First-principles data

| Compound | Symmetry | Case | experimental value | Functional | Remark | Result |
|---|---|---|---|---|---|---|
| W2C | P-31m | magnesium dopant on a tungsten site (Mg_W), 1 of 18 replaced | - | MS0 | doubtful: it includes the strain energy of another functional's geometry | substitutional energy -0.1 eV |
| (11-20)-oriented ordered Cs0.5Rb0.5YSe2 surface | P-6m2 | 10.4 Å thick film | - | SevenNet-0 (machine-learned potential) | - | γ_surf 0.4 J/m2 |
| Y3RuO6 | R-3 | neutral Ru vacancy (site 2 of 2), 40-atom cell, from the pure elements | - | MACE-MPA-0 (machine-learned potential) | doubtful: it relaxed to a cell whose proportions differ from the given one's by over 8% | ΔEf -0.4 eV |
| AgHg2AlSe4 | I-42m | - | - | DFT (r2SCAN) | - | electron effective mass m* 0.06 m_0 |
| GaSnBi | I4mm | - | - | PET-OMat-S (machine-learned potential) | - | min. optical phonon freq. at Γ (imag. as negative) 30.19 cm⁻¹ |
| (001)-oriented clinopyroxene CoGeO3 surface | - | 9.9 Å thick film | - | hybrid DFT (HSE06) | - | average nearest-neighbour interatomic distance 1.785 angstrom; film thickness (nucleus to nucleus) 9.035 angstrom; separation of the closest pair of atoms 1.699 angstrom |
| Ru4Co7Ni | P3m1 | - | - | MACE-MPA-0 (machine-learned potential) | - | formation energy 0.1 eV/atom |
| Mg4Sn3 | Immm | (100) surface, 4.9 Å film | - | DFT (r2SCAN) | - | average nearest-neighbour interatomic distance 3.041 angstrom; film thickness (nucleus to nucleus) 3.169 angstrom; separation of the closest pair of atoms 3.001 angstrom |
| BaFeO6I | P312 | - | - | hybrid DFT (HSE06) | not the ground state | theoretical band gap Eg 3.1 eV |
| KReO4 | C2/c | cesium dopant on a potassium site (Cs_K), 1 of 4 replaced | - | PET-OMat-S (machine-learned potential) | - | substitutional energy 0.1 eV |
| Ti4MoNi | P4/mmm | (110) surface, 6.6 Å film | - | SevenNet-0 (machine-learned potential) | - | γ_surf 2.1 J/m2 |
| CdZn2O3 | Pm | neutral cadmium monovacancy (V_Cd) (site 1 of 2), supercell size: 24 atoms, reference: pure elements | - | DFT (LDA) | doubtful: it includes the strain energy of another functional's geometry | ΔEf 5.0 eV |
| (110)-oriented ordered Mg0.5Zn0.5SiO3 surface | C2/c | 12.9 Å thick film | - | r²SCAN+rVV10 | - | VBM depth below vacuum 7.3 eV |
| wurtzite GaN | - | - | band gap 3.5 eV (wurtzite) | DD-RSH-CAM | - | theoretical largest energy gap near the Fermi level 3.714 eV; theoretical HOMO-LUMO energy gap ΔEHL 3.714 eV |
| CoSn2 | I4/mcm | (100) surface, 9.4 Å film | - | r²SCAN+rVV10 | - | work function Φ 4.4 eV |
| (010)-oriented Th2Al2C3 surface | Pnnm | 17.3 Å thick film | - | DFT (PBEsol) | - | work function Φ 3.3 eV |
| (101)-oriented LaCo2As2 surface | I4/mmm | 11.2 Å thick film | - | DFT (PBEsol) | - | DOS near EF (about ±0.2 eV) 0.628 states/eV per atom; spin polarisation in the vicinity of the Fermi level 7.78 %; largest local magnetic moment (spin contribution) 0.759 μB |
| WMoS3Se | P2/m | sheet, 1 layer | - | HSE12s | doubtful | EA 3.8 eV |
| TaVCrC2 | R3m | nitrogen dopant on a carbon site (N_C) (next to 3 Ta and 3 V), 1 of 14 replaced | - | MACE-MPA-0 (machine-learned potential) | - | substitutional energy -0.9 eV |
| Cs2Cd2OSe2 | C2/m | - | - | SevenNet-0+D3(BJ) (machine-learned potential) | - | bulk elastic modulus 24 GPa |
| (110)-oriented ordered PbSe0.5Te0.5 surface | P2/m | 7.7 Å thick film | - | hybrid DFT (HSE06) | - | VBM depth below vacuum 5.2 eV |
| CdIn2O4 | I41/amd | chromium dopant on a cadmium site (Cr_Cd), 1 of 4 replaced | - | DFT (r2SCAN) | doubtful: the run may have ended in a false, metastable or unconverged electronic or spin state | unit-cell edge length a 6.525 angstrom; c lattice constant 9.011 angstrom; mean dopant–neighbour distance over the 4 closest atoms 2.058 angstrom; per-atom volume change ΔV/V0 -1.477 % |
| ordered BaSi1.5Ge0.5 | Imm2 | - | - | DFT (PBEsol) | - | formation energy -0.4 eV/atom |
| MgZn3O4 | Cc | Cu substituting for Zn (site 3 of 3), 1 in 12 | - | LC-ωPBE | - | theoretical HOMO-LUMO energy gap ΔEHL 8.045 eV; total magnetic moment per cell 1 μB; largest local magnetic moment (spin contribution) 0.778 μB |
| (110)-oriented CaYIr surface | F-43m | 11.9 Å thick film | - | vdW-DF-cx | doubtful: it includes the strain energy of another functional's geometry | γ_surf 1.2 J/m2 |
| (110)-oriented Zr3Au surface | P4/mmm | 11.3 Å thick film | bulk Zr3Au (Pm-3n): band gap 0 eV (a metal, no gap) | DFT (PBEsol) | - | theoretical band gap Eg 0.0 eV |
| AgInSe2 | R-3m | cadmium dopant on a silver site (Cd_Ag), 1 of 7 replaced | - | hybrid DFT (HSE06) | - | theoretical HOMO-LUMO energy gap ΔEHL 0.000 eV |
| Sc5AuAl4 | P4/mmm | (110) surface, 9.5 Å film | - | hybrid DFT (HSE06) | - | theoretical band gap Eg 0.0 eV |
| Ti6Rh7Al16 | Fm-3m | Ge substituting for Al (9-fold site), 1 in 16 | - | LAK | doubtful: it includes the strain energy of another functional's geometry | substitutional energy 0.2 eV |
| ordered Sn0.25Si0.25Ge0.5Se2 | C2 | - | - | hybrid DFT (HSE06) | - | average volume per atom 29 A^3/atom |
| K2Pb2O3 | I213 | tin dopant on a lead site (Sn_Pb), 1 of 8 replaced | - | DFT (PBEsol) | - | theoretical largest energy gap near the Fermi level 1.419 eV; theoretical HOMO-LUMO energy gap ΔEHL 1.419 eV |
| ordered PbS0.2Se0.8 | I4/m | - | - | hybrid DFT (HSE06) | - | theoretical smallest direct gap 0.817 eV; orientationally averaged effective hole mass (harmonic average) 0.136 m_0 |